Q: What does DFT-r2SCAN give for an Y substitutional on Hf in HfMn intermetallic in #227 (sublattice concentration 1/12) (remark: doubtful: the cells may be in different spin or electronic states, so their differences needn't come from the stated change)?
A: The lattice constant a is 12.01 Å, the mean distance from the doped site to its 14 nearest neighbours is 3.164 Å and the change in volume per atom is 13.39 %.

Task: estimate the mTASK result for trigonal Na3InCl6 (0001) (18.5 Å thin film).
Answer: electron affinity 3.46 eV

Task: estimate the TM result for Heusler TiPd2Sn (110) in #225 (4.5 Å thin film).
Answer: work function 4.30 eV

Task: estimate the DFT-PBEsol result for a Pb substitutional on Mo (next to 2 Cu, 8 Mo and 4 Ru) in Mo2RuCu intermetallic in #99 (sublattice concentration 1/16).
Answer: density of states within about 0.4 eV of the Fermi level 0.965 states/eV per atom

Task: estimate the rMS-RPBEl result for a neutral In vacancy (site 5 of 8) in In8PAs3Sb4 in Pm (32-atom cell).
Answer: calculated gap between filled and empty levels 0.000 eV

Task: estimate the DFT-HSE06 result for Mn3FeNi2 intermetallic in #123.
Answer: calculated band gap 0.00 eV

Task: estimate the DFT-PBEsol result for Ta5Mo intermetallic in #164.
Answer: density of states within about 0.4 eV of the Fermi level 1.106 states/eV per atom

Q: What does MACE-MPA-0+D3(BJ) (machine-learned potential) give for HfZrSnS2Se4 in #8?
A: The shear modulus (Hill average) is 21.76 GPa, the Young's modulus (Hill average) is 52.38 GPa, the highest zone-centre vibration of the computed cell is 311.6 cm⁻¹, the energy of mixing from Hf2SnS2Se4 and Zr2SnS2Se4 in the P3m1 structure is -0.535 meV/atom and the Poisson's ratio (Hill average) is 0.204.

Q: What does DFT-HSE06 give for a Rh substitutional on Nb in fergusonite YNbO4 (sublattice concentration 1/4) (remark: doubtful)?
A: The calculated widest gap near the Fermi level is 1.734 eV.
Experimentally, YNbO4 (C2/c) has an optical gap of 4.4 eV (at an unstated temperature, from Tauc plots of transmittance, on a single crystal).

Q: What does DFT-PBEsol give for Pb substituting for Ag in NaAgIn2Te4 in I-4 (1 in 4)?
A: The substitution energy is 0.68 eV.

Q: What does r2SCAN+SOC give for the (110) face of TiTaWAl intermetallic in #99 (11.5 Å thin film)?
A: The density of states within about 0.2 eV of the Fermi level is 0.685 states/eV per atom.

Q: What does DFT-r2SCAN give for a Te substitutional on S in Ag2HgSiSSe3 in #8 (sublattice concentration 1/4)?
A: The substitution energy is 0.77 eV.

Task: estimate the DFT-PBEsol result for Sn substituting for Sb (4-fold site) in Sr2Ir4InSb3 in C222 (1 in 9).
Answer: substitution energy 0.10 eV

Task: estimate the r2SCAN+rVV10 result for ordered BeSn0.5Si0.5P2 (100) in #82 (5.2 Å thin film).
Answer: ionization energy 4.98 eV

Task: estimate the SOGGA result for a Mg substitutional on Hf in 1T-HfTe2 (sublattice concentration 1/9) (remark: doubtful: it includes the strain energy of another functional's geometry).
Answer: substitution energy 1.44 eV

Q: What does DFT (LDA) give for an Au substitutional on Al in Ti2AlC MAX phase (sublattice concentration 1/8)?
A: The density of states within about 0.4 eV of the Fermi level is 0.509 states/eV per atom.

Q: What does DFT-r2SCAN give for neutral Ru on the Ir site in magnesium ruthenium iridium germanide MgRuIrGe in #216 (32 atoms per supercell)?
A: The mean outward shift of the defect site's first shell of neighbours is -0.023 Å and the largest shift of a host atom is 0.037 Å.

Task: estimate the DFT-r2SCAN result for a Cd substitutional on Zn in stannite-type Cu2ZnSnS4 (sublattice concentration 1/4).
Answer: lattice constant a 5.448 Å, lattice constant c 10.86 Å, mean distance from the doped site to its 4 nearest neighbours 2.519 Å and change in volume per atom 1.776 %

Task: estimate the DFT-HSE06 result for Zn substituting for Mn in Mn in Fm-3m (1 in 27).
Answer: density of states within about 0.4 eV of the Fermi level 0.629 states/eV per atom

Task: estimate the BEEF-vdW result for the (110) surface of Nb5In in P4/mmm (9.6 Å film).
Answer: density of states within about 0.2 eV of the Fermi level 1.166 states/eV per atom

Task: estimate the PET-OMat-S (machine-learned potential) result for a Sn substitutional on Sb (next to 1 Ga and 3 In) in indium gallium aluminum antimonide In2Ga4AlSb7 in #44 (sublattice concentration 1/14).
Answer: substitution energy 0.55 eV

Task: estimate the MACE-MPA-0 (machine-learned potential) result for neutral Au on the vanadium site in vanadium gold silicide V6AuSi in #200 (32-site supercell, all Δμ = 0 relative to the elemental phases).
Answer: formation energy 0.97 eV

Task: estimate the DFT-PBEsol result for the gadolinium nickel arsenide GdNi4As2 in #136.
Answer: magnetic moment 1.01 μB per atom

Task: estimate the PET-MAD-S 1.6 (machine-learned potential) result for ordered Zr0.125Ti0.875Se in #8.
Answer: formation energy -1.29 eV per atom

Task: estimate the DFT-PBEsol result for the neutral Zn vacancy (site 4 of 5) in Y2AuZn7 intermetallic in #115 (30 atoms per supercell).
Answer: density of states within about 0.4 eV of the Fermi level 0.534 states/eV per atom

Q: What does MGGAC give for a Be substitutional on Ge in alpha-cristobalite GeO2 (sublattice concentration 1/8)?
A: The net spin moment of the cell is 2 μB and the largest spin moment on one atom is 0.444 μB.

Task: estimate the MACE-MPA-0 (machine-learned potential) result for TiTe4 in P4/mcc.
Answer: bulk modulus 33 GPa

Q: What does BEEF-vdW give for a Cu substitutional on Mg (next to 1 S and 3 Se) in ordered Mg0.5Cd0.5S0.5Se0.5 in #8 (sublattice concentration 1/8) (remark: doubtful: the moment doesn't fit the electron count, so bands are partly filled on this k-mesh)?
A: The net spin moment of the cell is 0.552 μB and the largest spin moment on one atom is 0.186 μB.

Q: What does DFT-r2SCAN give for Ru2CuAl3 intermetallic in #129?
A: The calculated band gap is 0.00 eV.

Q: What does DFT-r2SCAN give for a Ni substitutional on Rh (13-fold site) in magnesium rhodium phosphide Mg5Rh6P in #12 (sublattice concentration 1/12)?
A: The density of states within about 0.4 eV of the Fermi level is 0.315 states/eV per atom.

Task: estimate the DFT-r2SCAN result for the (101) face of Ti4CoPd intermetallic in #123 (11.4 Å thin film).
Answer: magnetic moment 0.18 μB per atom

Task: estimate the DFT-PBEsol result for the (010) surface of Pb6Se5 in C2/m (19.0 Å film).
Answer: surface energy 0.39 J/m²